{"compound": "cubic SrCl2", "lab value": "band gap = 7.5 eV (Cl K and L2)", "method": "HSE06@PBE", "calculated VBM–CBM gap [eV]": 6.71}
{"compound": "fluorite-type ScH2(110) surface", "space_group": "Fm-3m", "system": "6.7 Å slab", "method": "LDA", "remark": "doubtful: it includes the strain energy of another functional's geometry", "surface energy per unit area [J/m2]": 1.52}